Sr4Te3Se in Pm-3m
functional: rSCAN
remark: doubtful: it includes the strain energy of another functional's geometry
energy of mixing from SrTe and SrSe in the Fm-3m structure: 30.08 meV/atom

YPd2Sb2 in P4/nmm, (100) surface, 6.7 Å film
functional: DFT-PBEsol
computed band gap: 0.00 eV

rhombohedral TaTe2 (tantalum ditelluride) in R-3m, two-dimensional crystal, 3 layers
functional: DFT-PBE
density of states within about 0.2 eV of the Fermi level: 0.620 states/eV per atom

monoclinic MoWS4 in C2/m, two-dimensional crystal, 1 layer
functional: TPSS
remark: doubtful: it includes the strain energy of another functional's geometry
formation energy: -0.84 eV per atom

MoN (molybdenum mononitride), film with its surfaces parallel to the (11-20) planes, about 7 Å thick, with Nb for the outermost Mo
functional: DFT (LDA)
computed band gap: 0.00 eV

AlScN2, film with its surfaces parallel to the (110) planes, about 8 Å thick ({100} on the underlying cubic axes)
functional: RPBE
electron affinity: 1.97 eV

cubic Cd4TeSe3 in P-43m
functional: DFT (r2SCAN)
density: 5.564 g/cm³
mean distance to the nearest neighbour: 2.688 Å
lattice constant a: 6.240 Å
mean distance from Te to its 4 nearest neighbours: 2.796 Å
mean distance from Se to its 4 nearest neighbours: 2.672 Å

monoclinic Al4GaIn3P6As2 in Cm
functional: DFT-PBEsol
remark: doubtful: it includes the strain energy of another functional's geometry
energy of mixing from Ga2Al2P3As and In2Al2P3As in the Amm2 structure: 6.181 meV/atom

monoclinic MoW2S5Se in Cm, two-dimensional crystal, 2 layers
functional: HSEsol
computed smallest direct gap: 2.044 eV

tetragonal MnLaSi in P4/nmm, neutral Si-site vacancy, 24-atom cell, from the pure elements
functional: MACE-MPA-0 (machine-learned potential)
formation energy: 3.03 eV

monoclinic TiSiO4 (titanium orthosilicate) in P2_1
functional: WC
computed widest gap near the Fermi level: 3.957 eV
computed gap between filled and empty levels: 3.957 eV

FeB in Cmcm
functional: DFT-PBEsol
lattice constant a: 2.839 Å
lattice constant b: 7.398 Å
lattice constant c: 2.952 Å
density: 7.141 g/cm³
mean distance to the nearest neighbour: 1.964 Å
shortest distance between two atoms: 1.817 Å
experiment: a = 2.951, b = 7.564, c = 2.953 Å (powder, X-ray diffraction, on the paper's own axes); FeB (Pnma): density = 6.75 g/cm³

AlB2-type TiB2 in P6/mmm, Sc substituting for Ti, 1 in 8
functional: DFT (r2SCAN)
density of states within about 0.4 eV of the Fermi level: 0.123 states/eV per atom

monoclinic Al2GaYN4 in C2/m
functional: DFT-PBEsol
volume: 10.2 Å³ per atom

LaAl2Ge2 in P-3m1
functional: DFT (r2SCAN)
computed band gap: 0.00 eV
experiment: band gap = 0 eV (a metal, no gap)

rhombohedral CoAl (cobalt aluminide) in R-3m, (10-10) surface, 5.4 Å film
functional: DFT-PBE
net magnetic moment: 0.41 μB per atom